DFT results

SnGe25Si14 (P-4), (210) surface by r2SCAN meta-GGA → specific surface energy 1.31 J/m^2
rhombohedral Ca4Fe14O25 (R32, no. 155) by r²SCAN+U → maximum on-site magnetic moment 3.98 μB, magnetisation μ0M 0.47 T, FM stabilisation energy against the most favourable competing order -112 meV per magnetic atom
orthorhombic Cu2SiSe3 (Imm2, no. 44) by r²SCAN+rVV10 → net magnetic moment μ 0.00 μB/atom
triclinic Cs8Zr4Ti10TaSiAsO35 (P1, no. 1) by r2SCAN meta-GGA → calculated Eg 2.08 eV
TiNbS (P4/nmm) by r2SCAN meta-GGA → shear modulus μ 46 GPa, E 111 GPa
orthorhombic Ta2CoNiGe2 (Pmn21, no. 31) by r2SCAN meta-GGA → calculated Eg 0.00 eV
orthorhombic NbW2B (Cmcm, no. 63) by r2SCAN meta-GGA → volumetric mass density 14.33 g/cm3, E_coh per atom 7.55 eV/atom, DOS at the Fermi level 0.273 per eV per atom
orthorhombic Ti2GeSi3 (Pmmn, no. 59) by r2SCAN meta-GGA → K0 129 GPa
CuZnSi3N5 (P21) by r2SCAN meta-GGA → volume per atom 10.0 A^3/atom
1T-NbS2 (P-3m1), no spin by r²SCAN+rVV10 → formation energy per atom -1.18 eV/atom; vs lab value: NbS2 (phase not stated): formation enthalpy = -356 kJ/mol, or -1.23 eV/atom (298.15 K)
hexagonal BaPd2Sn (P63/mmc, no. 194), (0001) slab, alt. termination by r2SCAN meta-GGA → specific surface energy 0.84 J/m^2
InGaS2 (P21/m) by r2SCAN meta-GGA → shear modulus μ 15 GPa, E 36 GPa
monoclinic U3Zr2C5 (C2/m, no. 12) by r2SCAN meta-GGA → K0 163 GPa
monoclinic Na4CuCl5 (C2/m, no. 12) by HSE06 hybrid DFT → calculated smallest valence-to-conduction band separation at the same k-point 4.81 eV
tetragonal Fe13Co3 (P4/mmm, no. 123) by r2SCAN meta-GGA → net magnetic moment μ 2.48 μB/atom
tetragonal AgBiF4 (I41/amd, no. 141), (101) slab by r2SCAN meta-GGA → specific surface energy 0.44 J/m^2
Zr2VRe3 (R-3m) by r2SCAN meta-GGA → volumetric mass density 12.80 g/cm3, E_compound − E_competing phases -26 meV atom⁻¹, E_coh per atom 6.88 eV/atom, DOS at the Fermi level 0.69 per eV per atom
tetragonal SmPt3Ge (P4/nmm, no. 129), (211) slab by r2SCAN meta-GGA → specific surface energy 1.37 J/m^2
orthorhombic Pb5Sn5Se9S (Pmc21, no. 26) by vdW-DF3-opt2 → net magnetic moment μ 0.00 μB/atom
orthorhombic Cs2Sr3Ti4O11F2 (Amm2, no. 38) by r²SCAN+rVV10 → K0 80 GPa
tetragonal La2Mg3Si3O12 (I41/acd, no. 142) by a calculation of Ce³⁺'s light (r²SCAN+U ΔSCF and a learned potential's force constants) (remark: in a strongly distorted host) → spectral width of each of the two Ce³⁺ luminescence bands at room temperature 268 meV
monoclinic InIrO4 (P21/c, no. 14) by r2SCAN meta-GGA → volume per atom 11.8 A^3/atom
tetragonal TiCuAg2 (P4/nmm, no. 129) by r2SCAN meta-GGA → surface energy of the most stable facet and termination 1.01 J/m^2
orthorhombic Ni3GaSi5 (Imm2, no. 44) by r2SCAN meta-GGA → shear modulus μ 79 GPa, E 204 GPa
rhombohedral AcB2C (R-3m, no. 166), (11-23) slab by r2SCAN meta-GGA → work function Φ 2.36 eV
Na15Mg4Al7Sn4O30 (P1) by r2SCAN meta-GGA → net magnetic moment μ 0.00 μB/atom
CuHgAlSe3 (C2221), interstitial H by r²SCAN+rVV10, against HSE06's band edges → donor transition level below the conduction band minimum 0.28 eV, acceptor ionisation energy (EA − EV) 0.95 eV, depth of the defect's deepest level from the nearer band edge 0.28 eV, E_f(H_i⁺, EF = E_VBM) 0.82 eV
monoclinic Li2Mg2Hg3Al2S9 (Cm, no. 8) by r²SCAN+rVV10 → K0 53 GPa
tetragonal NbSiO4 (I41/amd, no. 141) by r2SCAN meta-GGA → K0 218 GPa
rhombohedral K3Pd8Hg (R3m, no. 160) by BEEF-vdW → volumetric mass density 7.51 g/cm3, DOS at the Fermi level 0.90 per eV per atom
hexagonal LaNi2Rh3 (P6/mmm, no. 191), (30-31) slab, spin-unpolarized by r2SCAN meta-GGA → specific surface energy 1.98 J/m^2
tetragonal CuScTe (P4/nmm, no. 129) by r²SCAN+rVV10 → volume per atom 20.8 A^3/atom